DFT results

Ir₅Ni (No. 123) by HISS -> volume 13 Å³/atom
Ba2CaTa2O8 (R-3m) by MS-B86bl -> volume 17 Å³/atom
Ba2SrH3O3Br3 (R3), +2% uniaxial strain along [11-20] by SevenNet-l3i5 (machine-learned potential) -> strain energy 0.900 meV per atom, uniaxial stress (tension positive) 0.662 GPa
GeMgS₄Tl₂ (No. 121) by r²SCAN -> volume 25 Å³/atom
Mg2Ta2O7 (C2/m) by HSE06 -> calculated smallest valence-to-conduction band gap at the same k-point 5.805 eV, orientationally averaged effective hole mass (harmonic average) 1.540 m0, modulus of rigidity (Hill average) 31.64 GPa, Young's modulus (Voigt–Reuss–Hill average) 86.82 GPa, VRH Poisson's ratio 0.372, longitudinal acoustic velocity (polycrystalline average) 5.171 km/s
Ca3Ga2As4 (C2/c) by PBEsol -> volume 24 Å³/atom
BeCN₂ (No. 119), uniaxial strain ∥ [001]: +1% by PBEsol -> volume 9 Å³/atom
AgPt₄ (No. 87), at the lattice parameters of Pt₄Cu by MACE-MPA-0 (machine-learned potential) -> lowest zone-center optical phonon frequency (negative if imaginary) 104.0 cm-1
Rh3NiGa2 (P-3m1) by PBEsol+SOC -> density of states N(E) averaged over approximately EF ± 0.2 eV 0.902 states/eV per atom, maximum local spin moment 0.597 μ_B, maximum on-site orbital magnetic moment (absolute value) 0.080 μ_B
Nb₂Ti (No. 227), at the lattice parameters of TiW₂ by r²SCAN (remark: doubtful) -> room-temperature resistivity 75 μΩ cm
CoGe₂ (cobalt digermanide) (No. 58) by r²SCAN -> λ 0.515, mean free path le of conduction electrons at 300 K 4.587 nm
Al₂Ti₃W (No. 123) by HSE12s -> volume 16 Å³/atom
Ta4Mo3 (P6/mmm) by PBEsol -> K0 232 GPa
Ti2Pt2SnSi (P-4m2) by HSE06 (remark: doubtful) -> electron effective mass 1.92 m0
HgPbSe₂Te₂Zn₂ (No. 8) by r²SCAN -> K0 30 GPa
Ir₃Nb₂Pt₃ (No. 69) by AM05 -> volume 15 Å³/atom
CaGe₂MgPd₂ (No. 164) by PBEsol (remark: without LO-TO splitting) -> ω_max(Γ) 273 cm-1
GePbSn₈ (No. 83) by MS-PBEl -> calculated energy band gap 0.0 eV
Rh₅Sn₃ (No. 65) by N12 -> volume 16 Å³/atom
Y2TeH4 (R-3m), on the lattice of La2TeH4 by optB86b-vdW+SOC -> calculated smallest valence-to-conduction band gap at the same k-point 1.451 eV
HfIn₄V₂ (No. 139) by MS-PBEl -> volume 19 Å³/atom
CaHfMgN₄Zr (No. 10) by r²SCAN -> orientationally averaged effective hole mass (harmonic average) 0.429 m0, highest zone-center phonon frequency of the computed cell 672.4 cm-1, alloy formation enthalpy from the P2/m parent compounds Mg₂HfZrN₄ and Ca₂HfZrN₄ 42.07 meV per atom
InNSn₂ (No. 160) by PBEsol -> lowest zone-center optical phonon frequency (negative if imaginary) -46.29 cm-1
1T-hafnium diselenide, uniaxial strain ∥ [0001]: +2% by sX-LDA -> calculated energy band gap 0.7 eV; vs measured: unstrained HfSe2 (1T octahedral layered, P-3m1): band gap = 1.13 eV